Simulation summary

At the DFT (LDA) level, neutral V(S) in Ti2SO (Imm2) (32 atoms per supercell) shows a computed electronic gap between occupied and empty levels of 0.000 eV.

At the HSE06@PBE level, the (10-10) facet of hexagonal gallium phosphide (10.0 Å thick film) shows a computed lowest direct bandgap of 2.231 eV. In the lab, GaP (P63mc) shows a band gap of 2.19 eV (nanostructure, film, 10 K, photoluminescence excitation).

According to PET-OMat-S (machine-learned potential), the (001) facet of FeB (iron monoboride) (Pnma) (7.9 Å thick film) has a surface energy σ of 2.84 J/m2.

According to PET-MAD-S 1.6 (machine-learned potential), the (001) facet of PdAu2 (I4/mmm) (5.9 Å thick film) has a surface energy σ of 1.06 J/m2.

At the HSE06@PBE level, HfSnO4 (Cmmm) shows a computed maximum bandgap in the neighbourhood of the Fermi energy of 3.886 eV and a computed electronic gap between occupied and empty levels of 3.886 eV.

At the RPBE level, the (001) surface of rutile VO2 (P42/mnm) (4.3 Å film) shows an E_vac − EF of 4.82 eV. Experiment gives VO2 (P21/c) a work function of 4.81 eV.

According to DFT (PBEsol), the (111) surface of Rh (Fm-3m) (8.7 Å film) has a mean nearest-neighbour (NN) spacing of 2.647 angstrom, a distance between the top and bottom atomic planes of the slab of 6.448 angstrom and a minimum interatomic distance of 2.646 angstrom.

According to DFT (LDA), SnPb3S4 (Pm-3m) has an E_f of -0.57 eV per atom.

According to DFT (PBE), Nb(Ta) (site 2 of 2) in TiTa3C4 (Pmmm) (1 out of 12) has a substitutional energy of 0.10 eV.

At the DFT (PBEsol) level, the (10-11) facet of rhombohedral aluminum carbide (11.5 Å thick film) shows an ionization potential (IP) of 4.23 eV.

At the HSE06@PBE level, InB5N6 (Cm) shows a computed maximum bandgap in the neighbourhood of the Fermi energy of 3.611 eV and a computed electronic gap between occupied and empty levels of 3.611 eV.

At the PET-OMat-S (machine-learned potential) level, Ga3AlP2As2 (Pm) shows an atomic volume of 22.2 Å3/atom.

At the DFT (PBE) level, Li substituting for Mg in MgZnGe2O6 (R3) (1 in 4) shows a cell spin magnetic moment of 0.980 μB and a maximum local spin moment of 0.050 μB.

At the PET-OMat-S (machine-learned potential) level, the (110) surface of ZrPtGe (F-43m) (10.8 Å film) shows a surface energy σ of 1.76 J/m2.

According to DFT (r2SCAN), Ti(Nb) in layered lithium niobite (25% Ti doping) has a unit-cell edge length a of 2.892 angstrom, a cell parameter along the c axis of 10.34 angstrom, an avg. dopant–NN distance (6 neighbors) of 2.072 angstrom and a per-atom volume change ΔV/V0 of -1.454 %.

According to DFT (LDA), the (110) facet of CrS2 (chromium disulfide) (I-42d) (5.4 Å thick film) has an E_vac − EF of 5.72 eV.

According to DFT (PBE), a sheet of PtPdS4 (P2/m) (1-layer) has a computed band gap of 1.18 eV.

According to HSE06@PBE, a sheet of herzenbergite (tin monosulfide) (1-layer) (remark: doubtful) has a computed band gap of 2.14 eV. Experimentally, SnS (orthorhombic monolayer, Pnma) has an optical gap of 1.4 eV (monolayer, UV-visible absorption).

According to DFT (PBEsol), a sheet of In2AlGaSe4 has an ionization potential (IP) of 5.36 eV.

According to DFT (PBEsol), Mg(In) in fluorite-type PtIn2 (6.25% Mg doping) has a unit-cell edge length a of 6.353 angstrom, an avg. dopant–NN distance (4 neighbors) of 2.760 angstrom and a per-atom volume change ΔV/V0 of -0.338 %.

According to DFT (PBE), Al(Si) (site 4 of 5) in Ge3Si5 (R3m) (1 out of 20) has a unit-cell edge length a of 3.952 angstrom, a cell parameter along the c axis of 38.82 angstrom, an avg. dopant–NN distance (4 neighbors) of 2.442 angstrom and a per-atom volume change ΔV/V0 of 0.908 %.

According to PBE+D3(BJ), HfSnTe3S (Pm) has an average interlayer distance d of 6.427 angstrom.

According to rigid-ion Morse (force field), the (110) facet of tetragonal germanium dioxide (12.7 Å thick film) has a surface energy σ of 1.90 J/m2.

At the DFT (PBE) level, the (10-10) surface of 4H-SiC (P63mc) (10.7 Å film, hydrogen-capped) shows an EA of 2.12 eV.

According to SevenNet-0 (machine-learned potential), neutral F(i) in silicon clathrate VIII (46-atom cell, μi = μi(pure element)) has a defect formation enthalpy ΔHf of -3.08 eV.

According to DFT (PBE), vacancy-ordered double perovskite Rb2SnCl6 (Fm-3m) has an atomic volume of 31.5 Å3/atom. In experiments on it, the volume is 28.94 Å³/atom (diffraction).

According to RPBE, the (11-20) surface of KBiS2 (R-3m) (6.1 Å film) has an EA of 3.21 eV.

According to revPBE, the (001) facet of Fe4Co (C2/c) (4.4 Å thick film) (remark: doubtful) has a density of states N(E) averaged over approximately EF ± 0.2 eV of 2.286 states/eV per atom.

At the PET-OMat-S (machine-learned potential) level, the (11-20) facet of RuPt (P-6m2) (6.8 Å thick film) shows a surface energy σ of 2.32 J/m2.

At the DFT (LDA) level, LiAgTaNbTe6 (Cm) (remark: doubtful: it includes the strain energy of another functional's geometry) shows an enthalpy of mixing ΔH_mix from the C2/m end members LiAgTa2Te6 and LiAgNb2Te6 of -0.111 meV atom⁻¹.

According to DFT (r2SCAN), the (100) facet of rutile-type tungsten dioxide (5.0 Å thick film) has an E_vac − EF of 6.26 eV. Experimentally, WO2 (P21/c) has a work function of 4.95 eV.

According to PBE+D3(BJ), a sheet of Mo2SSe3 (P2/m) (1-layer) has an E_f of -0.66 eV per atom.